Calculated properties

When Ca16O32RuSi7 (space group Cm) is calculated with DFT-r2SCAN, the volume is 13.9 Å³/atom.
In experiments on GeS2 (P21/c), the volume is 25.78 Å³/atom (diffraction). We ran r2SCAN+rVV10 on beta-GeS2 and found that its volume is 25.8 Å³/atom.
Experiment gives NZr (Fm-3m) a formation enthalpy of -355.6 kJ/mol. We ran DFT-PBEsol on B1 NZr and found that its formation energy is -1.93 eV/atom.
When ordered Hf0.25Ti0.75 (space group P6/mmm) (NSP calculation) is calculated with r2SCAN+rVV10, the calculated band gap is 0.00 eV.